DFT results

When a nanosheet of Bi2SeTe2 (2L, parallel, top-layer Te over bottom-layer Bi) is calculated with PBE+D3(BJ), the length of lattice vector a is 4.263 angstrom, the average nearest-neighbour interatomic distance is 3.048 angstrom, the distance between the outermost atomic planes is 17.55 angstrom and the interlayer separation d (center to center) is 10.28 angstrom.
When hcp magnesium is calculated with PET-OMAD-S (machine-learned potential), the atomic volume is 22.4 A^3/atom. Experiment gives it a volume of 23.79 Å³/atom (diffraction).
When a nanosheet of Cl2InY is calculated with rSCAN, the average DOS within approximately ±0.2 eV of the Fermi level is 0.928 states/eV per atom.
We ran rev-vdW-DF2 on a sheet of CdCl2 (two layers, parallel, Cl over Cd) and found that its interlayer binding energy Eb of the two sheets is 0.183 J/m^2.
We ran rev-vdW-DF2 on AsI2S2Sb (No. 26) (2/2 superlattice) (remark: doubtful) and found that its directionally averaged hole effective mass (harmonic mean) is 1.624 m_0.
We ran HSE06@PBE on ordered SrMg0.5Zn0.5F4 (No. 123) (1/1 superlattice) and found that its theoretical VBM–CBM gap is 6.66 eV.
We ran optB88-vdW on MoNbSe4 (No. 187) and found that its theoretical VBM–CBM gap is 0.00 eV.
When ordered NiGa0.5Al0.5 (No. 123) is calculated with MACE-MPA-0 (machine-learned potential), the formation energy per atom is -0.51 eV/atom.
We ran PBEsol on ordered CoNiSi1.5Ge0.5 (No. 6) and found that its average DOS within approximately ±0.4 eV of the Fermi level is 0.383 states/eV per atom.
When ordered Al0.5In0.5GaNAs (No. 6) (1/1 superlattice) is calculated with MACE-MPA-0 (machine-learned potential), the compression modulus is 76 GPa.
When a nanosheet of BiSbSe3 (2L, θ = 0°, Se aligned over a deeper Se atom) is calculated with HSE06, the theoretical direct band gap is 0.847 eV.
We ran RPBE on a nanosheet of InS (indium monosulfide) (double layer, 180° relative rotation, S facing a hollow of the other layer) and found that its conduction band minimum below the vacuum level is 4.59 eV.